Calculated properties

Calculations on Hg3SeTe2 [P6_3mc] with PBEsol (remark: without LO-TO splitting) yield a highest phonon wavenumber at q = 0 (without LO–TO splitting) of 162 1/cm.

With MACE-MPA-0 (machine-learned potential), we obtain for Ti3Co4Zn intermetallic [R-3m] a bulk elastic modulus of 175 GPa.

With r²SCAN+D3(BJ), we obtain for TiTe3 [P21/m] (at 2 GPa) a distance from titanium to the furthest atom in its first coordination sphere of 3.170 Å and a volumetric change of -4.529 %.

With HISS+SOC, we obtain for MgHg2ZnS4 [R3m] a theoretical direct band gap of 1.971 eV.

Calculations on MgAs2 (magnesium arsenide) [I4_122] with PBEsol yield an elastic constant C33 of 85.70 GPa, an elastic constant C44 of 22.49 GPa, a maximum zone-centre phonon frequency ω_max of the modelled cell of 295.9 1/cm and a Voigt-Reuss-Hill Poisson ratio ν_VRH of 0.324.

With MACE-MPA-0 (machine-learned potential), we obtain for Rh2O3(II)-type indium sesquioxide ((001) in-plane biaxial strain of +4.5%, no out-of-plane cell relaxation) a total energy per atom referenced to zero strain of 52.17 meV atom⁻¹ and an average in-plane stress (tensile positive) of 13.10 GPa.

Calculations on K2Te5 (potassium telluride) [C2/m] with r²SCAN+SOC (remark: doubtful: it includes the strain energy of another functional's geometry) yield a formation energy per atom of -0.63 eV per atom.

Calculations on Sc3As2S [Immm] (-2% (100) biaxial strain) with r2SCAN (remark: without LO-TO splitting) yield a highest phonon wavenumber at q = 0 (without LO–TO splitting) of 306 1/cm.

With MS2, we obtain for VCoSi (vanadium cobalt silicide) [F-43m] a formation energy per atom of -0.45 eV per atom.

Calculations on HfZrN2O [I4mm] ([110] axis strained uniaxially by +1%) with LDA yield a total energy per atom referenced to zero strain of 1.235 meV atom⁻¹ and a longitudinal stress in uniaxial tension (+) or compression (−) of 2.370 GPa.

Calculations on Ru2ZnAl3 intermetallic [Cmmm] with PBEsol+DMFT yield a largest long-lived d-shell local moment in the paramagnetic state of 0.065 μB, a largest instantaneous d-shell magnetic moment of 1.364 μB and an effective mass enhancement of 1.101.

Calculations on magnesium orthostannate [Pbam] with PET-OMAD-S+D3(BJ) (machine-learned potential) yield a cell volume per atom of 10.9 Å3/atom.

With HSE06, we obtain for TaW2Mo5 intermetallic [I4/mmm] a bulk elastic modulus of 286 GPa.

With PBEsol, we obtain for Y2LuAlO (yttrium lutetium aluminum oxide) [P4/mmm] an elastic constant C33 of 185.8 GPa, an elastic constant C44 of 58.65 GPa, a Voigt-Reuss-Hill Poisson ratio ν_VRH of 0.244, a polycrystalline longitudinal sound velocity of 5.044 km/s, a polycrystalline transverse sound velocity of 2.933 km/s and a Debye temperature derived from elastic moduli of 357.4 K.

Calculations on ordered In0.75Ga0.25As [Pmm2] with MS0 yield a cell volume per atom of 27.1 Å3/atom.

Calculations on WPt2Cu [P4/mmm] with LDA (remark: without LO-TO splitting) yield a highest phonon wavenumber at q = 0 (without LO–TO splitting) of 231 1/cm.

Calculations on lanthanum fluoroselenide [P4/nmm] (fixed YSeF cell) with PBEsol yield a theoretical direct band gap of 0.337 eV. As measured, unstrained LaSeF (P4/nmm) has a band gap of 2.3 eV (powder, diffuse reflectance).

With PET-OMat-S (machine-learned potential), we obtain for ZrTa3Zn2 [Fmm2] a cell volume per atom of 17.6 Å3/atom.

Calculations on AlB7N8 [P3m1] with PBEsol yield a theoretical direct band gap of 4.205 eV.

Calculations on BaAsF [Cmcm] (-1% biaxial strain in the (001) plane) with PBEsol yield a min. optical phonon freq. at Γ (imag. as negative) of 83.60 1/cm.

With HSE06, we obtain for Na3Sc2AlSb3H3 [R3] (remark: doubtful: the cell is unstable against strain in DFT) an arithmetic mean of the Voigt and Reuss shear moduli of 9.48 GPa, a VRH-averaged elastic modulus E of 26.30 GPa, an elastic constant C11 of 62.56 GPa, an elastic constant C12 of 55.75 GPa, an elastic constant C13 of 14.97 GPa and an elastic constant C33 of 61.91 GPa.

Calculations on Mn2GaSi [P4/mmm] (on the lattice of Mn2AlSi) with PBEsol+DMFT yield a largest long-lived d-shell local moment in the paramagnetic state of 1.035 μB, a largest instantaneous d-shell magnetic moment of 2.135 μB and an effective mass enhancement of 2.226.

Calculations on zirconium orthogermanate [Cmmm] (-0.8% (010) biaxial strain) with LDA yield a theoretical bandgap of 1.31 eV.

Calculations on ordered In0.75Al0.25P0.5Sb0.5 [Pmm2] (fixed In3AlP2As2 cell) with HSE06 yield a theoretical bandgap of 1.14 eV.